Simulation summary

* W3Se3S2Te [Cm]: HSE06+D3(BJ) calculated smallest direct gap 1.605 eV
* KSbSeTe [R3m]: PET-MAD-S 1.6 (machine-learned potential) bulk modulus 29 GPa
* Ga6N2P3As [P3m1]: r2SCAN meta-GGA elastic Debye temperature 433.6 K
* Ta3Co5 [Cmmm]: PET-OMat-S (machine-learned potential) bulk modulus 225 GPa
* mercury telluride (HgTe) [P6_3/mmc], at 4 GPa: AM05 mean Fermi velocity 3.877 10⁵ m/s
* TiRhCoGa [F-43m]: DFT (PBEsol) magnetic moment 0.22 μB/atom
* MoPd4Ag [Pmmm]: DFT (PBEsol) density of states within about 0.2 eV of the Fermi level 0.602 states/eV per atom
* monoclinic carbon tetrabromide [C2/c]: HSE06+D3(BJ) volume 29.4 Å³/atom [experimental value: volume = 31.88 Å³/atom (diffraction)]
* IrCu4Al2 [R-3m]: HSE06 hybrid DFT density of states within about 0.2 eV of the Fermi level 0.273 states/eV per atom
* BeHgCuTe3 [Imm2]: PET-OMat-S (machine-learned potential) (remark: without LO-TO splitting) highest zone-center phonon 439 cm-1
* Cs2NiIClBr2 [Pm]: r2SCAN meta-GGA shear modulus (Hill average) 5.80 GPa, Young's modulus (Hill average) 14.47 GPa, Poisson's ratio (Hill average) 0.246, longitudinal speed of sound in a polycrystal 2.179 km/s, transverse speed of sound in a polycrystal 1.264 km/s
* C4H2N2Te4 [P21/c], at 4.5 GPa: r²SCAN+rVV10 (remark: doubtful: it relaxed to a cell whose proportions differ from the given one's by over 8%) volume 15.3 Å³/atom
* RuPdSb [F-43m]: r2SCAN meta-GGA density 9.856 g/cm³, mean distance to the nearest neighbour 2.621 Å, lattice constant a 6.054 Å, mean distance from the Sb site to its 8 nearest neighbours 2.621 Å
* anti-CdI2-type dititanium oxide: mBEEF volume 12.2 Å³/atom
* TiS [P-6m2]: DFT (PBEsol) density of states within about 0.2 eV of the Fermi level 0.187 states/eV per atom, mean Fermi velocity 2.254 10⁵ m/s
* TiMnIrPt [Pmmm]: DFT (PBEsol) density 14.70 g/cm³, mean distance to the nearest neighbour 2.661 Å, lattice constant a 3.687 Å, lattice constant b 3.838 Å, lattice constant c 3.913 Å, mean distance from the Ir site to its 12 nearest neighbours 2.697 Å
* La2SiBr2 [P-3m1]: r²SCAN+D3(BJ) elastic constant C33 25.26 GPa, elastic constant C44 10.52 GPa, Poisson's ratio (Hill average) 0.259
* InScTl2Se4 [P2/m]: r2SCAN meta-GGA density 6.829 g/cm³, mean distance to the nearest neighbour 2.888 Å, lattice constant a 6.983 Å, lattice constant b 3.996 Å, lattice constant c 8.064 Å, β of the conventional cell 107.1 °
* GaAl4PAs4 [Imm2]: DFT (PBEsol) calculated smallest direct gap 1.401 eV
* Ti2Si2O7 [C2/m]: vdW-DF density of states within about 0.4 eV of the Fermi level 0.415 states/eV per atom, spin polarisation near the Fermi level 80.27 %, largest spin moment on one atom 0.891 μB
* BeCdGeO4 [I-4]: evGW0@r²SCAN calculated smallest direct gap 5.181 eV
* Ti5Mo3 [P4/mmm], -2.25% uniaxial strain along [001]: DFT-LDA density of states within about 0.2 eV of the Fermi level 1.516 states/eV per atom, energy relative to the unstrained cell 2.940 meV/atom, uniaxial stress, positive in tension -2.706 GPa
* BaSrZnP2 [Cmc2_1]: PBE0 calculated band gap 1.97 eV
* Fe3CoNi4 [C2/m], on the lattice of Fe3CoPd4: DFT (PBEsol) largest spin moment on one atom 2.888 μB
* Ga2AlAs3 [Cmc2_1], Cmc21 order with 33% unlike pairs: MACE-MPA-0 (machine-learned potential) bulk modulus 72 GPa
* SrMnPtAs2 [F222]: DFT (PBEsol) magnetic moment 0.00 μB/atom
* Na2H4GaO4Cl [P4/nmm]: evGW0@r²SCAN calculated smallest direct gap 7.771 eV
* C15 TiCo2 [Fd-3m]: r2SCAN meta-GGA volume 11.9 Å³/atom [experimental value: volume = 12.55 Å³/atom (diffraction)]
* strontium orthovanadate (Sr3V2O8) [C2], +0.8% biaxial strain in the (001) plane: DFT (PBEsol) longest distance from V to its first shell of neighbours 1.720 Å, strain normal to the (001) plane -0.506 %
* MgZr2ScRu2 [P4mm]: vdW-DF density of states within about 0.4 eV of the Fermi level 0.687 states/eV per atom
* AgRu [Pm-3m]: HSE06 hybrid DFT calculated band gap 0.00 eV
* CaZrP2O8 [C2/m]: rSCAN (remark: doubtful: it includes the strain energy of another functional's geometry) formation energy -3.09 eV/atom